Computed values

hexagonal FeGe; vdW-DF3-opt2; formation energy from the elements -0.13 eV per atom
hexagonal InGaO3, structure from r2SCAN relaxation; r2SCANh; theoretical minimum direct band gap 3.30 eV; vs measured: InGaO3 (β-Ga2O3 type, C2/m): band gap = 3.3 eV (approximate)
Cs2AgF4 (space group Cmce); RPBE; V/N 25.4 Å³ per atom; vs measured: Cs2AgF4 (I4/mmm): volume = 21.27 Å³/atom (diffraction)
C15 ScNi2; DFT-r2SCAN; cohesive energy 4.93 eV per atom
CoNb2O6 (space group Pbcn); PBE+D3 (remark: D3 may have made this false); V/N 11.3 Å³ per atom; vs measured: volume = 11.32 Å³/atom (diffraction)
ZnAl2O4 spinel (space group Fd-3m, #227); revPBE; unit-cell edge length a 8.224 Å; vs measured: a = 8.1 Å (H1_1 (spinel type), diffraction)
Pb2O3 (space group P21/c); rVV10; formation energy from the elements -1.12 eV per atom; vs measured: formation enthalpy = -491.7 kJ/mol (298 K)
MgFe2O4 (space group Imma); PBE+U; electronic part of the relative permittivity (εel) 6.01